First-principles data

crystal, symmetry, system, method, remark, result, experiment
GaAl2As3(1 0 0) slab, I-4m2, 6.1 Å thick, revPBE, -, calculated Eg^dir 0.671 eV, -
Ge2NPO(0 1 0) slab, Cc, 12.4 Å thick, HSE06@PBE, -, calculated Eg^dir 2.256 eV, -
alpha-Ta, -, "Sc on a lattice site (Sc_Ta), 1 in every 32 substituted", PET-OMAD-S (machine-learned potential), -, energy of substitution 0.7 eV, -
ordered AlP0.5As0.5(11-20) slab, R3m, 3.9 Å thick, DFT (PBEsol), -, γ_surf 0.7 J/m2, -
BiSbSe2Te, C2/m, "2D form, 1 layer thick", PBE+D3(BJ), -, cleavage energy 0.4 J/m2, -
cristobalite SiO2(1 0 0) slab, P4_12_12, 10.0 Å thick, SevenNet-0 (machine-learned potential), -, γ_surf 1.9 J/m2, "SiO2 (amorphous): mean surface energy = 0.26 J/m² (296 K, total surface energy (enthalpy), heat of solution)"
K4I3Cl, Pm-3m, "neutral K vacancy (next to 2 Cl and 4 I), 32-atom cell", RPBE, "doubtful: the moment doesn't fit the electron count, so bands are partly filled on this k-mesh", total spin moment ms of the cell 0.678 μ_B; largest single-site spin moment (m_max) 0.113 μ_B, -
WSSe, R3m, "2D form, 2-layer", PET-OMat-S+D3(BJ) (machine-learned potential), -, cleavage energy 0.6 J/m2, -
LaPd2Sb2, P4/nmm, "(100) surface, 7.0 Å film", DFT (r2SCAN), -, electron work function 4.1 eV, -
marcasite-type RuSb2, -, "neutral Ru vacancy defect (Vac_Ru), supercell of 24 atoms", DFT (PBE), -, mean radial shift ⟨Δr⟩ of the defect's first neighbours (negative if inward) -0.050 Å; largest displacement magnitude among host-lattice atoms 0.117 Å, -
In2Ga2SSe3, P3m1, -, PBE+D3(BJ), -, isotropic shear modulus μ (Hill approximation) 16.08 GPa; VRH Young's modulus 40.73 GPa; elastic modulus C11 76.26 GPa; elastic modulus C12 22.86 GPa, -
BAlNP, R3m, "(11-20) surface, 7.9 Å film", WC, -, CBM depth below vacuum 4.3 eV, -
Si6C3SnGe2(0 1 0) slab, Cm, 5.4 Å thick, r2SCAN+SOC, doubtful: it includes the strain energy of another functional's geometry, γ_surf 1.5 J/m2, -
chalcopyrite CuGaSe2(1 1 0) slab, -, 4.0 Å thick, DFT (PBE), -, mean nearest-neighbour distance 2.366 Å; slab thickness between the outermost nuclei 2.831 Å; shortest interatomic distance d_min 2.347 Å, -
AgInCr4Se8, F-43m, "neutral Ag-on-Cr antisite defect (Ag_Cr), 28-site supercell, all Δμ = 0 relative to the elemental phases", PET-OMat-S (machine-learned potential), -, E_form 1.8 eV, -
ordered Mg0.2Zn0.8S(1 0 0) slab, I-4, 12.8 Å thick, DFT (PBE), doubtful: it includes the strain energy of another functional's geometry, γ_surf 0.9 J/m2, -
NaLuS2, R-3m, "neutral native S interstitial (S_i), 28-site supercell, all Δμ = 0 relative to the elemental phases", DFT (r2SCAN), doubtful: it includes the strain energy of another functional's geometry, E_form 1.7 eV, -
ordered Cd0.5Hg0.5Te(11-20) slab, P3m1, 9.2 Å thick, DFT (PBEsol), -, mean nearest-neighbour distance 2.761 Å; slab thickness between the outermost nuclei 7.301 Å; shortest interatomic distance d_min 2.741 Å, -
RuNiGe2(0 1 0) slab, Pmc2_1, 6.2 Å thick, MACE-MPA-0 (machine-learned potential), -, γ_surf 2.1 J/m2, -
α-Bi2Se3, -, "2D form, 1 layer thick", r2SCAN+rVV10, -, calculated Eg^dir 1.560 eV, "Bi2Se3 (tetradymite-type layered, R-3m): optical gap = 0.82 eV (few layers, film, 2 layers, optical absorption)"
MgIn, P4/mmm, "(110) surface, 9.3 Å film", DFT (PBEsol), doubtful: it includes the strain energy of another functional's geometry, γ_surf 0.7 J/m2, -
CdSiCTe(11-20) slab, R3m, 3.9 Å thick, DFT (PBEsol), -, CBM depth below vacuum 4.0 eV, -
rutile SnO2(0 0 1) slab, -, 8.1 Å thick, optB86b-vdW, -, ionisation energy 6.6 eV, SnO2 (P42/mnm): ionisation energy = 8.6 eV
ordered GaTe0.75S0.25, P3m1, "neutral Te-on-S antisite defect (Te_S), (0001)-oriented, in-plane biaxial strain of -2%, supercell size 32 atoms", PBE+D3(BJ), -, mean radial shift ⟨Δr⟩ of the defect's first neighbours (negative if inward) 0.130 Å; largest displacement magnitude among host-lattice atoms 0.130 Å, -